Calculated properties

## copper indium aluminum oxide CuIn2Al3O8 (Cm), -0.8% (001) biaxial strain
PBE results
volume per atom: 11.3 A^3/atom

## rock-salt ScN
PBE results
polycrystalline Poisson's ratio ν (Hill average): 0.189
longitudinal wave velocity of the polycrystalline aggregate: 9.842 km/s
polycrystalline transverse sound velocity: 6.095 km/s
θD from elastic constants: 888.2 K
experiment: Debye temperature 721 K

## indium scandium nitride InSc3N4 (Pmm2), (001) plane strained biaxially by +3%, remaining dimensions unchanged
r2SCAN results
remark: doubtful
harmonic average of the effective mass of holes over crystal directions: 0.414 m₀

## SnSiO4 (P2_1), +3% (001) biaxial strain
PBE results
remark: doubtful
harmonic average of the effective mass of holes over crystal directions: 3.919 m₀

## tantalum niobium phosphide TaNb4P5 (P-6m2), +2% (0001) biaxial strain
PBEsol results
strain along the (0001) plane normal: -1.598 %

## titanium sulfide TiS2 (P-3m1), ε_[1-100] = +2.4%, uniaxial
r2SCAN+rVV10 results
volume per atom: 19.6 A^3/atom
experiment: unstrained TiS2 (P-3m1): volume 19.14 Å³/atom (diffraction)

## W (Im-3m)
EAM (force field) results
bulk modulus: 308 GPa
experiment: bulk modulus 310 GPa (bcc)

## CdZn2Se3 (P63mc)
MACE-MPA-0+D3(BJ) (machine-learned potential) results
E_form: -0.63 eV/atom

## tungsten niobium carbide W2NbC3 (P-3m1)
PBEsol results
remark: doubtful: it includes the strain energy of another functional's geometry
E_form: -0.09 eV/atom

## CrMoAl8 (C2/m)
PBEsol results
volume per atom: 14.8 A^3/atom

## yttrium scandium nitride YSc2N3 (C2/m), C2/m site ordering, fraction of unlike pairs = 44%
r2SCAN results
remark: doubtful: it includes the strain energy of another functional's geometry
total energy minus that of the C2/m configuration in which 50% of pairs are unlike: -7.540 meV/atom

## antifluorite Be2C, -2.25% strain along the [111] axis, no transverse cell relaxation
TPSS results
harmonic average of the effective mass of holes over crystal directions: 0.312 m₀

## TiS (P-6m2), +2% uniaxial strain along [0001]
r2SCAN results
volume per atom: 15.0 A^3/atom
experiment: unstrained TiS (R-3m): volume 14.86 Å³/atom (diffraction)

## In3AlAs2P2 (Amm2)
PBE results
E_form: -0.30 eV/atom

## AlIn2As2Sb (Imm2)
PBEsol results
volume per atom: 28.4 A^3/atom

## TiGeSi (Fdd2)
r2SCAN+rVV10 results
remark: doubtful: it includes the strain energy of another functional's geometry
E_form: -0.46 eV/atom

## molybdenum cobalt platinum silicide Mo3CoPt2Si3 (P3m1)
PET-OMat-S (machine-learned potential) results
stiffness matrix element C44: 38.58 GPa

## Fe3Co10Pt intermetallic (P3m1)
PBEsol results
volume per atom: 11.0 A^3/atom

## orthorhombic ZnSiN2 (Pna21), -1% uniaxial strain along [010]
PBEsol results
strain energy per atom: 0.983 meV/atom
uniaxial stress (tension positive): -2.954 GPa

## molybdenum tin sulfide MoSnS4 (C2/m)
rev-vdW-DF2 results
volume per atom: 20.7 A^3/atom

## CoCa2Ge2O7 (P-42_1m)
PBE+U results
cell parameter a: 8.055 Å
c: 5.228 Å

## cubic perovskite PbMoO3 (Pm-3m), at 6 GPa
PBEsol results
remark: without LO-TO splitting
maximum zone-center phonon frequency (no LO-TO splitting): 630 cm-1

## Ni2Cl3Br (C2/m), (001) plane strained biaxially by +3%, remaining dimensions unchanged
LDA results
remark: doubtful
me*: 1.24 m₀

## yttrium indium phosphide Y3InP4 (Pm-3m)
WC results
mean density of states in a window of roughly ±0.2 eV centred on EF: 0.220 states/eV per atom

## W2Se3S (Cm), +3% biaxial strain in the (100) plane
PBE+D3(BJ) results
calculated direct band gap: 1.321 eV

## Al2Ga2PSb3 (P-4m2)
MACE-MPA-0 (machine-learned potential) results
remark: without LO-TO splitting
maximum zone-center phonon frequency (no LO-TO splitting): 312 cm-1

## SiGe (Pmm2), cell parameters taken from SiSn
r2SCAN results
average distance from each atom to its closest neighbor: 2.575 Å
mean Ge-site bond distance (CN = 4): 2.615 Å

## LiBO2 (P21/c), at 6 GPa
GLLB-SC results
remark: doubtful
me*: 1.90 m₀

## TiMoN2 (P-6m2)
r2SCAN results
E_form: -1.10 eV/atom

## GeSi7 (Cm), P = 0.5 GPa
PET-MAD-S 1.6 (machine-learned potential) results
lowest zone-centre optic mode frequency (negative when imaginary): 102.1 cm-1

## WMo intermetallic (R-3m)
PET-MAD-S 1.6 (machine-learned potential) results
bulk modulus: 216 GPa

## Sc3In3AlN7 (Cm), +1% biaxial strain in the (001) plane
PBE results
harmonic average of the effective mass of holes over crystal directions: 0.787 m₀